Sn7C (Amm2) | PW91 | average volume per atom 31 Å3/atom
europium dihydride (Pnma) | PBEsol | average volume per atom 12 Å3/atom; vs measured: volume 14.20 Å³/atom (diffraction)
Mg2SnGeO6 (Cm) | MACE-MPA-0 (machine-learned potential) | average volume per atom 12 Å3/atom
cubic perovskite lead(II) titanate, at 7.5 GPa | MACE-MPA-0+D3(BJ) (machine-learned potential) | average volume per atom 12 Å3/atom; vs measured: PbTiO3 (P4mm) at ambient pressure: volume 12.67 Å³/atom (158 K, diffraction)
niobium molybdenum arsenide NbMoAs2 (Pmm2), +1% biaxial strain in the (010) plane | PET-OMAD-S (machine-learned potential) | average volume per atom 17 Å3/atom
barium hafnium titanium oxide Ba3HfTi2O9 (P4mm) | PBE | average volume per atom 14 Å3/atom
WSiC2 (R3m) | PET-OMat-S (machine-learned potential) | average volume per atom 12 Å3/atom
lead mercury selenide Pb4HgSe5 (I4/mmm) | GFN1-xTB (tight binding) | average volume per atom 25 Å3/atom
Ga2PAs (P3m1), at 3 GPa | PBEsol | average volume per atom 21 Å3/atom
intermetallic FeNi (P-6m2) | rVV10 | average volume per atom 11 Å3/atom; vs measured: FeNi (P4/mmm): volume 11.49 Å³/atom (diffraction)
BaSi2 (P6/mmm) | PBEsol | average volume per atom 24 Å3/atom; vs measured: volume 26.87 Å³/atom (diffraction)
sodium vanadium nitride Na3V6N11 (P4bm) | r2SCAN | average volume per atom 14 Å3/atom
titanium niobium carbide TiNbC2 (R-3m) | PBEsol | average volume per atom 10 Å3/atom
ZrWSn2Se4S4 (C2/m), +0.75% biaxial strain in the (100) plane | MACE-MPA-0 (machine-learned potential) | average volume per atom 25 Å3/atom
intermetallic MgZrRuSn (F-43m) | PBEsol | average volume per atom 18 Å3/atom
InGa3P3As (Cm), -3% biaxial strain in the (001) plane | PET-OMat-S (machine-learned potential) | average volume per atom 22 Å3/atom
dyscrasite (Ag3Sb) (Pmm2), +1% uniaxial strain along [001] | r2SCAN | average volume per atom 20 Å3/atom; vs measured: unstrained Ag3Sb (Pmm2): volume 18.69 Å³/atom (diffraction)
Nb2Mo2Se3Te5 (P3m1) | rev-vdW-DF2 | average volume per atom 24 Å3/atom
intermetallic CaZrMn2Co2 (Imm2), +1% biaxial strain in the (001) plane | PBEsol | average volume per atom 14 Å3/atom
NaLaW2O8 (I-4) | PET-OMat-S (machine-learned potential) | average volume per atom 14 Å3/atom
scandium indium aluminum nitride ScInAl2N4 (P3m1), -3% biaxial strain in the (10-10) plane | CHGNet 0.3.0 (machine-learned potential) | average volume per atom 13 Å3/atom
cadmium tin magnesium oxide Cd2SnMgO4 (P4mm) | PET-MAD-S 1.6 (machine-learned potential) | average volume per atom 15 Å3/atom
GeSiO4 (I-4), -2% biaxial strain in the (001) plane | WC | average volume per atom 14 Å3/atom
Rh3AgB4 (Pmm2), +1% uniaxial strain along [001] | PET-OMAD-S (machine-learned potential) (remark: doubtful: it relaxed to a cell whose proportions differ from the given one's by over 8%) | average volume per atom 10 Å3/atom
hafnium zirconium titanium sulfide HfZr2TiS8 (Pmm2) | PBEsol | average volume per atom 19 Å3/atom
zinc indium aluminum oxide Zn2InAl3O8 (Cm), -4.5% biaxial strain in the (100) plane | MACE-MPA-0 (machine-learned potential) | average volume per atom 10 Å3/atom
CsCl-type CoFe | PBEsol | average volume per atom 11 Å3/atom; vs measured: volume 11.66 Å³/atom (diffraction)
InAl2N3 (Cm) | PET-MAD-S 1.6 (machine-learned potential) | average volume per atom 12 Å3/atom
gold | PET-MAD-S 1.6 (machine-learned potential) | average volume per atom 18 Å3/atom; vs measured: volume 16.88 Å³/atom (293 K, diffraction)
gallium selenide Ga6Se7 (P2_1/m) | PBE | average volume per atom 25 Å3/atom
α-quartz germanium(IV) oxide | rigid-ion Morse (force field) | average volume per atom 17 Å3/atom; vs measured: volume 13.53 Å³/atom (diffraction)
dimagnesium iron hexahydride (Fm-3m) | MACE-MPA-0 (machine-learned potential) | average volume per atom 7 Å3/atom; vs measured: volume 7.38 Å³/atom (diffraction)